| crystal | symmetry | case | functional | remark | result | experiment |
|---|---|---|---|---|---|---|
| V5Si | Cmmm | - | HSE12s | - | average DOS within approximately ±0.2 eV of the Fermi level 0.548 states/eV per atom | - |
| Sc2ZrPdPt2 | C2/c | - | r2SCAN | - | frequency of the lowest Γ-point optical mode (negative values denote imaginary frequencies) -53.84 1/cm | - |
| W2SiGe3 | C2 | - | MACE-MPA-0 (machine-learned potential) | without LO-TO splitting | ω_max(Γ) 265 1/cm | - |
| Rh4As4SeS3 | R3 | - | DD-r²SCANH | - | calculated band gap 1.61 eV | - |
| Pb3SnS4 | P4/mmm | - | PBEsol | - | atomic volume 25.2 Å³/atom | - |
| Hf3TiCN3 | Pmmm | - | MACE-MPA-0 (machine-learned potential) | - | bulk modulus K 284 GPa | - |
| KTaF6 | R-3m | - | PBEsol | - | low-frequency dielectric constant 10.0 | - |
| 27R-silicon carbide | - | - | MEAM (force field) | - | frequency of the lowest Γ-point optical mode (negative values denote imaginary frequencies) 82.15 1/cm | - |
| sulfur | Cmme | under 4 GPa | rVV10 | - | frequency of the lowest Γ-point optical mode (negative values denote imaginary frequencies) 109.3 1/cm | - |
| Na2SrSnBr6 | R3 | - | PET-OMAD-S (machine-learned potential) | - | ΔE_f -1.59 eV atom⁻¹ | - |
| Sc3HfTa2P6 | C2/m | constrained to the Sc3HfZr2P6 lattice | HSE06 | - | average DOS within approximately ±0.4 eV of the Fermi level 0.304 states/eV per atom | - |
| TiAuSi2 | P4/mmm | - | HSE06 | - | atomic volume 14.9 Å³/atom | - |
| CdGa2SnAs4 | I-42m | - | TASK | - | calculated band gap 0.72 eV | - |
| In2AlPAs2 | P3m1 | - | PBEsol | without LO-TO splitting | ω_max(Γ) 356 1/cm | - |
| LaIn2Al2 | I4/mmm | - | SCAN | - | calculated band gap 0.00 eV | - |
| Pd3Au | I4/mmm | under 4 GPa | r2SCAN | - | frequency of the lowest Γ-point optical mode (negative values denote imaginary frequencies) 126.9 1/cm | - |
| Zr2C | P-31m | - | r2SCAN | - | atomic volume 17.0 Å³/atom | - |
| Sn3Si7 | I-4m2 | constrained to the Ge3Si7 lattice | r2SCAN | - | frequency of the lowest Γ-point optical mode (negative values denote imaginary frequencies) -31.51 1/cm | - |
| Y3Co2Pd | P4/mmm | - | HSE06 | - | average DOS within approximately ±0.4 eV of the Fermi level 0.421 states/eV per atom; degree of spin polarisation around E_F 22.35 %; maximum spin magnetic moment on a single atom 1.609 μB | - |
| BaSrCaSiCl2 | Imm2 | - | HSE06 | - | calculated band gap 0.85 eV | - |
| GaIn3As4 | P2/m | - | PET-MAD-S 1.6 (machine-learned potential) | - | highest Γ-point phonon frequency of the simulation cell 192.8 1/cm | - |
| Ca2PtPd | Fm-3m | - | HSE06 | - | atomic volume 21.5 Å³/atom | - |
| AuPd | P-6m2 | - | LDA | - | atomic volume 15.4 Å³/atom | - |
| CaZr2Ir2 | I4/mmm | biaxial ε_∥ = -3%, (001) plane | rev-vdW-DF2 | - | average DOS within approximately ±0.2 eV of the Fermi level 0.644 states/eV per atom; strain energy per atom 20.66 meV per atom; mean biaxial stress (tension positive) -5.203 GPa | - |
| NiAl4 | R-3m | - | PBEsol | - | ρ × λ parallel to the c axis 7.306 10⁻¹⁶ Ω m² | - |
| Li2ZnGeSe4 | I-42m | - | r2SCAN | doubtful: two programs disagree under PBEsol | unit-cell parameter c 11.90 Å | - |
| InGa2N3 | Imm2 | under 5 GPa | SCAN0 | - | calculated lowest direct bandgap 2.911 eV | - |
| IrSn | Cmcm | - | PET-OMat-S (machine-learned potential) | - | atomic volume 19.9 Å³/atom | IrSn (P63/mmc): volume = 19.05 Å³/atom (diffraction) |
| MgAl2B6 | R-3m | - | r2SCAN | - | atomic volume 8.7 Å³/atom | - |
| HfZrTaNbGe2 | C2/c | - | r2SCAN | - | crystallographic density D_x 10.34 g/cc; average distance from each atom to its closest neighbor 2.765 Å; unit-cell parameter a 5.457 Å; unit cell dimension b 14.86 Å; unit-cell parameter c 5.457 Å; angle between the a and c axes of the conventional cell 90.92 deg | - |
| NiPt2 | I4/mmm | - | r2SCAN | - | average DOS within approximately ±0.2 eV of the Fermi level 0.781 states/eV per atom; average v_F 5.228 10⁵ m/s; degree of spin polarisation around E_F -51.84 %; maximum spin magnetic moment on a single atom 1.074 μB | - |
| TiTaNb2 | Pmmm | - | HSE06 | - | average DOS within approximately ±0.2 eV of the Fermi level 1.310 states/eV per atom; average v_F 4.764 10⁵ m/s; VRH shear modulus G 41.76 GPa; E_VRH 115.8 GPa; Poisson's ratio from the Hill-averaged bulk and shear moduli 0.386; polycrystalline longitudinal sound velocity 4.811 km s⁻¹ | - |